NiBr2 (R-3m): calculated and measured properties

Formation energy. Calculations give -0.602 eV/atom with rev-vdW-DF2, -0.636 eV/atom with PET-OMat-S+D3(BJ) (machine-learned potential), -0.902 eV/atom with r²SCAN+rVV10, -0.667 eV/atom with r²SCAN+U+rVV10, -0.692 eV/atom with DFT-LDA, -0.397 eV/atom with GGA-PBE, -0.666 eV/atom with rVV10, -0.621 eV/atom with MACE-MPA-0+D3(BJ) (machine-learned potential) and -0.587 eV/atom with PBE+D3(BJ). In the lab it is -50.7 kcal/mol, or -0.733 eV/atom (formation enthalpy, 298 K), -212.1 kJ/mol, or -0.7328 eV/atom (formation enthalpy, 298.15 K) and -212.2 kJ/mol, or -0.7331 eV/atom (formation enthalpy, 298 K).

Band gap. Calculations give 1.66 eV with r²SCAN+rVV10, 0.59 eV with PBE+D3(BJ), 0.22 eV with LDA (VWN), 0.44 eV with rev-vdW-DF2, 2.50 eV with r²SCAN+U+rVV10, 0.37 eV with vdW-DF-C09, 0.22 eV with DFT-LDA, 0.51 eV with WC, 0.63 eV with rVV10, 2.92 eV with HSE03, 0.63 eV with GGA-PBE, 3.41 eV with HSE06 hybrid DFT, 1.60 eV with r2SCAN meta-GGA and 4.75 eV with r²SCAN0. In the lab it is 3.5 eV (single crystal, 100 K, photoconductivity).

Cohesive energy. Calculations give 3.32 eV/atom with r²SCAN+rVV10 and 2.9 eV/atom with GGA-PBE. Measurements give 2.97 eV per atom and 2.96 eV per atom (heats of formation).

Density. Calculations give 4.36 g/cm³ with GGA-PBE, 5.19 g/cm³ with r²SCAN+rVV10, 5.232 g/cm³ with PBE+D3(BJ), 5.213 g/cm³ with rev-vdW-DF2 and 5.11 g/cm³ with r²SCAN+U+rVV10. Experiment gives 5.1 g/cm³.

Lattice constant a. Calculations give 3.642 Å with r²SCAN+rVV10, 3.646 Å with rev-vdW-DF2 and 3.639 Å with PBE+D3(BJ). Measurements give 3.715 Å (CdCl2 type), 3.71 Å (CdCl2 type, 298 K), 3.708 Å (CdCl2 type) and 3.73 Å (C19).

Curie-Weiss temperature. Calculations give 44 K with r²SCAN+U+rVV10. Measurements give 48 K (in the basal plane, from the magnetic susceptibility, on a single crystal) and 51 K (along c, from the magnetic susceptibility, on a single crystal).

Volume. Calculations give 23.92 Å³/atom with rVV10, 23.67 Å³/atom with r²SCAN+U+rVV10, 21.78 Å³/atom with vdW-DF-C09, 23.12 Å³/atom with PBE+D3(BJ), 23.04 Å³/atom with MACE-MPA-0+D3(BJ) (machine-learned potential), 23.2 Å³/atom with rev-vdW-DF2, 23.29 Å³/atom with r²SCAN+rVV10, 21.29 Å³/atom with DFT-LDA, 21.94 Å³/atom with CHGNet 0.3.0+D3(BJ) (machine-learned potential), 27.75 Å³/atom with GGA-PBE and 22.9 Å³/atom with PET-OMat-S+D3(BJ) (machine-learned potential). Experiment gives 24.21 Å³/atom (diffraction).

Lattice constant c. Calculations give 18.14 Å with PBE+D3(BJ), 18.34 Å with r²SCAN+rVV10 and 18.14 Å with rev-vdW-DF2. In the lab it is 18.28 Å (X-ray diffraction).

Bulk modulus. Calculations give 27.19 GPa with rev-vdW-DF2, 28.1 GPa with r²SCAN+U+rVV10 and 33.87 GPa with DFT-LDA. Measurements give 26.8 GPa.